Simulation summary

Task: estimate the PET-OMAD-S (machine-learned potential) result for monoclinic In4GaSb2As3 (space group Cm).
Answer: Voigt–Reuss–Hill shear modulus 23.64 GPa, Hill Young's modulus EH 61.09 GPa, polycrystalline Poisson's ratio ν (Hill average) 0.292, empirical-model Hv 3.570 GPa, polycrystalline P-wave velocity 3.784 km s⁻¹ and polycrystalline transverse sound velocity 2.051 km s⁻¹

Q: What does SevenNet-l3i5 (machine-learned potential) give for cubic ZnRhTe (space group F-43m) (in the MnRhTe lattice)?
A: The Voigt–Reuss–Hill shear modulus is 22.90 GPa, the Hill Young's modulus EH is 63.99 GPa, the C11 is 127.9 GPa, the C12 is 91.45 GPa, the C44 is 26.68 GPa and the polycrystalline Poisson's ratio ν (Hill average) is 0.397.

Task: estimate the SevenNet-0 (machine-learned potential) result for Sc3Au2Zn2Sn2 (space group Cm).
Answer: Voigt–Reuss–Hill shear modulus 17.50 GPa, Hill Young's modulus EH 48.82 GPa, polycrystalline Poisson's ratio ν (Hill average) 0.395, polycrystalline P-wave velocity 3.489 km s⁻¹, polycrystalline transverse sound velocity 1.454 km s⁻¹ and Debye temperature from elastic constants 180.4 K

Task: estimate the PET-OMat-S (machine-learned potential) result for trigonal Ni2AuCuSn4 (space group P312).
Answer: Voigt–Reuss–Hill shear modulus 34.17 GPa, Hill Young's modulus EH 91.44 GPa, maximum phonon frequency at Γ (simulation cell) 247.3 cm-1, configurational energy (P-3m1 ordering taken as zero) 7.102 meV/atom, polycrystalline Poisson's ratio ν (Hill average) 0.338 and polycrystalline P-wave velocity 3.895 km s⁻¹

Q: What does MACE-MPA-0 (machine-learned potential) give for tetragonal CaLaFe4Ge4 (space group P4/mmm) (remark: doubtful: it relaxed to a cell whose proportions differ from the given one's by over 8%)?
A: The Voigt–Reuss–Hill shear modulus is 33.28 GPa, the Hill Young's modulus EH is 86.89 GPa, the C11 is 118.2 GPa, the C12 is 44.16 GPa, the C13 is 64.23 GPa and the C33 is 89.44 GPa.

Task: estimate the DFT-PBEsol result for tetragonal MgB2SiN4 (space group I-42m).
Answer: Voigt–Reuss–Hill shear modulus 161.8 GPa, Hill Young's modulus EH 403.2 GPa, C11 393.6 GPa, C12 190.2 GPa and C13 187.9 GPa

Task: estimate the PET-OMat-S (machine-learned potential) result for CaO.
Answer: Voigt–Reuss–Hill shear modulus 72.17 GPa, Hill Young's modulus EH 177.1 GPa, C11 204.1 GPa, C12 59.88 GPa, C44 72.22 GPa and polycrystalline Poisson's ratio ν (Hill average) 0.227
Experiment gives it a shear modulus of 81.12 GPa (rock salt, single crystal, 298 K, Hill average from single-crystal constants, ultrasonic pulse), a Young's modulus of 181 GPa (polycrystal, 273 K), a C11 of 224 GPa (cubic), a C12 of 57.67 GPa (single crystal, 300 K, resonant ultrasound spectroscopy), a C44 of 80.6 GPa (298 K, quoted from Dragoo and Spain) and a Poisson's ratio of 0.218 (rock salt, single crystal, 298 K, Hill average from single-crystal constants, ultrasonic pulse).

Task: estimate the MACE-MPA-0 (machine-learned potential) result for tetragonal W6PtNi (space group P4/mmm).
Answer: Voigt–Reuss–Hill shear modulus 77.79 GPa, Hill Young's modulus EH 214.4 GPa, C11 364.4 GPa, C12 251.3 GPa, C13 257.5 GPa and C33 369.5 GPa

Task: estimate the PET-OMAD-S (machine-learned potential) result for rhombohedral Hg5Zn2Se3Te4 (space group R3m).
Answer: Voigt–Reuss–Hill shear modulus 14.49 GPa, Hill Young's modulus EH 39.36 GPa, C11 69.32 GPa, C12 35.38 GPa, C13 32.03 GPa and C33 78.29 GPa

Task: estimate the PET-OMat-S (machine-learned potential) result for orthorhombic TiSn2 (space group Fddd) (in the MoSn2 lattice).
Answer: Voigt–Reuss–Hill shear modulus 46.32 GPa, Hill Young's modulus EH 118.2 GPa, polycrystalline Poisson's ratio ν (Hill average) 0.276, polycrystalline P-wave velocity 4.478 km s⁻¹, polycrystalline transverse sound velocity 2.491 km s⁻¹ and Debye temperature from elastic constants 298.6 K

Q: What does PET-MAD-S 1.6 (machine-learned potential) give for trigonal InGaAlSb3 (space group P3m1)?
A: The Voigt–Reuss–Hill shear modulus is 24.15 GPa, the Hill Young's modulus EH is 61.79 GPa, the C11 is 82.74 GPa, the C12 is 29.97 GPa, the C13 is 25.68 GPa and the C33 is 92.18 GPa.

Task: estimate the DFT-PBEsol result for rhombohedral SrZnSi2O6 (space group R-3).
Answer: Voigt–Reuss–Hill shear modulus 65.59 GPa, Hill Young's modulus EH 168.6 GPa, C11 326.5 GPa, C12 105.4 GPa and C13 33.03 GPa